Calculated properties

Sc5InN6 (C2/m), (100) in-plane biaxial strain of +0.5% | WC | mean atomic volume 12 Å³ per atom
zinc-blende gallium phosphide (F-43m), +2% uniaxial strain parallel to [110] | PET-OMat-S (machine-learned potential) | mean atomic volume 21 Å³ per atom; vs observed: unstrained GaP (F-43m): volume = 20.24 Å³/atom (diffraction)
Rb3AuO2 (R-3c) | PBE | mean atomic volume 26 Å³ per atom
IrPt3Si4 (Pm), (010) in-plane biaxial strain of -1.2% | PET-MAD-S 1.6 (machine-learned potential) | mean atomic volume 15 Å³ per atom
Hf3NbSe8 (Pm-3m), at 4.5 gigapascals | PBE | mean atomic volume 22 Å³ per atom
CaGa2ZrO6 (R32) | MACE-MPA-0 (machine-learned potential) | mean atomic volume 11 Å³ per atom
rock-salt aluminum nitride | TPSS | mean atomic volume 8 Å³ per atom; vs observed: AlN (P63mc): volume = 10.43 Å³/atom (diffraction)
ordered CdS0.5Te0.5 (R3m) | PBEsol | mean atomic volume 29 Å³ per atom